r2SCAN meta-GGA predicts that Ba₄PtTi₂O₁₀ (Cmce) has a dω/dP of the highest-frequency phonon of 8.0 cm-1/GPa, a Grüneisen constant of the highest-frequency vibration of 1.01, a lowest Grüneisen parameter among modes from 50 cm-1 upward of 0.33 and a bulk modulus of 102 GPa.

r2SCAN meta-GGA predicts that BaZrN2 (P4/nmm) has a dω/dP of the highest-frequency phonon of 5.2 cm-1/GPa, a Grüneisen constant of the highest-frequency vibration of 0.78, a lowest Grüneisen parameter among modes from 50 cm-1 upward of -0.02 and a bulk modulus of 106 GPa.

r2SCAN meta-GGA gives Hg₃AsS₄Br (P6₃mc) a dω/dP of the highest-frequency phonon of 2.4 cm-1/GPa, a Grüneisen constant of the highest-frequency vibration of 0.13, a lowest Grüneisen parameter among modes from 50 cm-1 upward of 0.12 and a bulk modulus of 21 GPa.

r2SCAN meta-GGA gives V5Se4 (C2/m) a dω/dP of the highest-frequency phonon of 4.8 cm-1/GPa, a Grüneisen constant of the highest-frequency vibration of 0.93, a lowest Grüneisen parameter among modes from 50 cm-1 upward of 0.6 and a bulk modulus of 60 GPa.

r2SCAN meta-GGA gives LiNbF₆ (lithium hexafluoroniobate) (R-3) a dω/dP of the highest-frequency phonon of -1.8 cm-1/GPa, a Grüneisen constant of the highest-frequency vibration of -0.02, a lowest Grüneisen parameter among modes from 50 cm-1 upward of -0.2 and a bulk modulus of 8.8 GPa.

r2SCAN meta-GGA gives CeCr₂Al₂₀ (Fd-3m) a dω/dP of the highest-frequency phonon of 6.9 cm-1/GPa, a Grüneisen constant of the highest-frequency vibration of 1.54, a lowest Grüneisen parameter among modes from 50 cm-1 upward of 0.5 and a bulk modulus of 94 GPa.

r2SCAN meta-GGA predicts that LiNb₂O₅ (Cmcm) has a dω/dP of the highest-frequency phonon of 3.9 cm-1/GPa, a Grüneisen constant of the highest-frequency vibration of 0.64, a lowest Grüneisen parameter among modes from 50 cm-1 upward of -0.8 and a bulk modulus of 129 GPa.

r2SCAN meta-GGA predicts that Ag₂PdO₂ (Immm) has a dω/dP of the highest-frequency phonon of 1.8 cm-1/GPa, a Grüneisen constant of the highest-frequency vibration of 0.37, a lowest Grüneisen parameter among modes from 50 cm-1 upward of -0.1 and a bulk modulus of 100 GPa.

r2SCAN+rVV10 gives Bi₃AsTe₃S₃ (R3m) a dω/dP of the highest-frequency phonon of 4.0 cm-1/GPa, a Grüneisen constant of the highest-frequency vibration of 0.49, a lowest Grüneisen parameter among modes from 50 cm-1 upward of -0.17 and a bulk modulus of 30 GPa.

r2SCAN meta-GGA gives V8N (P42/mnm) a dω/dP of the highest-frequency phonon of 4.2 cm-1/GPa, a Grüneisen constant of the highest-frequency vibration of 1.26, a lowest Grüneisen parameter among modes from 50 cm-1 upward of 0.75 and a bulk modulus of 215 GPa.

r2SCAN meta-GGA predicts that Ca3Lu4O9 (R3) has a dω/dP of the highest-frequency phonon of 5.8 cm-1/GPa, a Grüneisen constant of the highest-frequency vibration of 1.15, a lowest Grüneisen parameter among modes from 50 cm-1 upward of 1.03 and a bulk modulus of 134 GPa.

r2SCAN meta-GGA predicts that KZnB₃O₆ (P-1) has a dω/dP of the highest-frequency phonon of 3.8 cm-1/GPa, a Grüneisen constant of the highest-frequency vibration of 0.08 and a bulk modulus of 32 GPa.

r2SCAN+rVV10 predicts that BiF₅ (bismuth pentafluoride) (I4/m) has a dω/dP of the highest-frequency phonon of 3.1 cm-1/GPa, a Grüneisen constant of the highest-frequency vibration of 0.11, a lowest Grüneisen parameter among modes from 50 cm-1 upward of -0.5 and a bulk modulus of 22 GPa.

r2SCAN meta-GGA gives RbSnIO₆ (P6₃22) a dω/dP of the highest-frequency phonon of 6.7 cm-1/GPa, a Grüneisen constant of the highest-frequency vibration of 0.39, a lowest Grüneisen parameter among modes from 50 cm-1 upward of -0.4 and a bulk modulus of 40 GPa.

r2SCAN meta-GGA predicts that Hf6Ni16Si7 (Fm-3m) has a dω/dP of the highest-frequency phonon of 3.8 cm-1/GPa, a Grüneisen constant of the highest-frequency vibration of 1.94, a lowest Grüneisen parameter among modes from 50 cm-1 upward of 1.5 and a bulk modulus of 214 GPa.

r2SCAN+rVV10 gives MgSb₂S₄ (C2/m) a dω/dP of the highest-frequency phonon of -4.3 cm-1/GPa, a Grüneisen constant of the highest-frequency vibration of -0.31, a lowest Grüneisen parameter among modes from 50 cm-1 upward of -0.38 and a bulk modulus of 24 GPa.

r2SCAN meta-GGA predicts that HfNb₂C₃ (P-3m1) has a dω/dP of the highest-frequency phonon of 2.3 cm-1/GPa, a Grüneisen constant of the highest-frequency vibration of 1.04, a lowest Grüneisen parameter among modes from 50 cm-1 upward of 0.55 and a bulk modulus of 288 GPa.

r2SCAN+U gives NiV₂Te₂O₁₀ (P-1) a dω/dP of the highest-frequency phonon of -4.7 cm-1/GPa, a Grüneisen constant of the highest-frequency vibration of -0.34, a lowest Grüneisen parameter among modes from 50 cm-1 upward of -0.39 and a bulk modulus of 65 GPa.

r2SCAN meta-GGA gives hexagonal hafnium diboride a dω/dP of the highest-frequency phonon of 4.3 cm-1/GPa, a Grüneisen constant of the highest-frequency vibration of 1.36, a lowest Grüneisen parameter among modes from 50 cm-1 upward of 1.35 and a bulk modulus of 255 GPa. In experiments on it, the bulk modulus is 282 GPa (powder, radial X-ray diffraction under pressure).

r2SCAN meta-GGA predicts that Al₂CS (I-42d) has a dω/dP of the highest-frequency phonon of 8.0 cm-1/GPa, a Grüneisen constant of the highest-frequency vibration of 1.27, a lowest Grüneisen parameter among modes from 50 cm-1 upward of -0.22 and a bulk modulus of 121 GPa.

r2SCAN meta-GGA gives Ni₃Pt₅ (P4/mmm) a dω/dP of the highest-frequency phonon of 2.4 cm-1/GPa, a Grüneisen constant of the highest-frequency vibration of 2.33 and a bulk modulus of 241 GPa.

r2SCAN meta-GGA gives LaSiBO₅ (P3₁) a dω/dP of the highest-frequency phonon of 4.0 cm-1/GPa, a Grüneisen constant of the highest-frequency vibration of 0.50 and a bulk modulus of 143 GPa.

r2SCAN meta-GGA gives Zn₃WN₄ (I-42m) a dω/dP of the highest-frequency phonon of 3.3 cm-1/GPa, a Grüneisen constant of the highest-frequency vibration of 0.60, a lowest Grüneisen parameter among modes from 50 cm-1 upward of 0.1 and a bulk modulus of 163 GPa.

r2SCAN meta-GGA predicts that PdAu15 (P-6m2) has a dω/dP of the highest-frequency phonon of 2.4 cm-1/GPa, a Grüneisen constant of the highest-frequency vibration of 2.40, a lowest Grüneisen parameter among modes from 50 cm-1 upward of 1.6 and a bulk modulus of 150 GPa.

r2SCAN meta-GGA gives Cu₇Ag (P4/mmm) a dω/dP of the highest-frequency phonon of 3.6 cm-1/GPa, a Grüneisen constant of the highest-frequency vibration of 2.20, a lowest Grüneisen parameter among modes from 50 cm-1 upward of 2.02 and a bulk modulus of 150 GPa.

r2SCAN meta-GGA gives Mg₈ZnN₆ (P6₃/mcm) a dω/dP of the highest-frequency phonon of 8.0 cm-1/GPa, a Grüneisen constant of the highest-frequency vibration of 1.43, a lowest Grüneisen parameter among modes from 50 cm-1 upward of -2.8 and a bulk modulus of 120 GPa.

r2SCAN meta-GGA predicts that NdZn5 (P6/mmm) has a dω/dP of the highest-frequency phonon of 5.1 cm-1/GPa, a Grüneisen constant of the highest-frequency vibration of 1.91, a lowest Grüneisen parameter among modes from 50 cm-1 upward of 1.2 and a bulk modulus of 87 GPa.

r2SCAN meta-GGA predicts that AgCrZrS₄ (Imma) has a dω/dP of the highest-frequency phonon of 5.8 cm-1/GPa, a Grüneisen constant of the highest-frequency vibration of 1.22, a lowest Grüneisen parameter among modes from 50 cm-1 upward of -0.6 and a bulk modulus of 79 GPa.

r2SCAN meta-GGA gives Rb2GeSi3O9 (P63/m) a dω/dP of the highest-frequency phonon of 6.0 cm-1/GPa, a Grüneisen constant of the highest-frequency vibration of 0.47, a lowest Grüneisen parameter among modes from 50 cm-1 upward of -0.37 and a bulk modulus of 93 GPa.

r2SCAN meta-GGA gives Ba₇Pt(BO₃)₆ (R-3) a dω/dP of the highest-frequency phonon of 3.3 cm-1/GPa, a Grüneisen constant of the highest-frequency vibration of 0.17, a lowest Grüneisen parameter among modes from 50 cm-1 upward of -0.2 and a bulk modulus of 70 GPa.

r2SCAN meta-GGA predicts that ordered PbZr₀.₅Ti₀.₅O₃ (P4mm) has a dω/dP of the highest-frequency phonon of 6.1 cm-1/GPa, a Grüneisen constant of the highest-frequency vibration of 0.76 and a bulk modulus of 96 GPa. In the lab, PbZr0.5Ti0.5O3 (alloy) shows a bulk modulus of 76 GPa (ceramic, sample possibly porous).

r2SCAN meta-GGA predicts that sodalite-type tetracalcium trialuminate has a dω/dP of the highest-frequency phonon of 6.0 cm-1/GPa, a Grüneisen constant of the highest-frequency vibration of 0.70, a lowest Grüneisen parameter among modes from 50 cm-1 upward of -9.9 and a bulk modulus of 101 GPa.